Computed values

With HSE, we obtain for a neutral W vacancy (site 2 of 4) in TiVW4N6 (Pm) (relative to the pure elements, supercell of 24 atoms) (remark: doubtful: it includes the strain energy of another functional's geometry) an E_form of -1.89 eV.

With r²SCAN, we obtain for ZrRh5In4 (110) (P4/mmm) (9.2 Å thick film) a calculated E_gap of 0.00 eV.

Calculations on BaRh2SnAs (I4mm) with r²SCAN yield a lattice parameter along the a axis of 4.165 Å and a lattice parameter c of 13.50 Å.

With r2SCAN+SOC, we obtain for Au-site Cu (next to 11 Au and 1 Ti) in TiAu8 (I4/mmm) (1/24 substitution) a density of states N(E) averaged over approximately E_F ± 0.4 eV of 0.631 states/eV per atom.

Calculations on neutral Ge on the Cu site (12-fold site) in Ti3Cu4Ge2 (P31m) (27 atoms/cell) with r²SCAN yield a mean radial shift ⟨Δr⟩ of the defect's first neighbours (negative if inward) of 0.028 Å and a largest host-atom relaxation distance of 0.102 Å.

Calculations on Ag2CdSiSeTe3 (Cm) with PET-OMat-S+D3(BJ) (machine-learned potential) yield a ΔE_f of -0.14 eV atom⁻¹.

With r²SCAN, we obtain for CdBe2HgTe4 (I-42m) a ΔE_f of -0.36 eV atom⁻¹.

Calculations on La2Pt2SiGe3 (Amm2) with GGA-PBEsol yield a density of states N(E) averaged over approximately E_F ± 0.4 eV of 0.385 states/eV per atom and a ΔH_mix relative to LaPtSi2 (Cmcm) and LaPtGe2 (Cmcm) of 25.27 meV atom⁻¹.

With GW (G0W0@r2SCAN), we obtain for SrAlSiH (P3m1) a calculated E_gap of 1.28 eV. As measured, SrAlSiH (P3m1) has an optical gap of 0.63 eV (at an unstated temperature, by optical absorption).

Calculations on HfZr2Rh2NiAl3 (010) (Amm2) (18.2 Å thick film) with WC yield a density of states N(E) averaged over approximately E_F ± 0.2 eV of 0.706 states/eV per atom.

Calculations on neutral Ta on the Zr site (6-fold site) in Zr5TaSb2 (C2/c) (relative to the pure elements, supercell of 32 atoms) with r2SCAN+SOC (remark: doubtful: it includes the strain energy of another functional's geometry) yield an E_form of 1.03 eV.

With rVV10, we obtain for Zr-site Ta in ZrSnSe4 (Pmn21) (1/4 substitution) a ΔE_sub of 1.36 eV.

Calculations on Se-site Cl (site 1 of 4) in Pt5Se8Te2 (P-1) (1/16 substitution) with HSE06+D3(BJ) yield a density of states N(E) averaged over approximately E_F ± 0.4 eV of 0.198 states/eV per atom.

Calculations on Ti substituting for Mo in MoP2 (Cmc21) (1 in 12) with r²SCAN yield a ΔE_sub of -0.60 eV.

With r²SCAN, we obtain for ZrAuGe2 (101) (P4/nmm) (14.4 Å thick film) (remark: doubtful) a density of states N(E) averaged over approximately E_F ± 0.2 eV of 0.424 states/eV per atom.

Calculations on a neutral H interstitial in SrAg5Al7 (Cm) (26 atoms/cell) with HSE yield a density of states N(E) averaged over approximately E_F ± 0.4 eV of 0.211 states/eV per atom.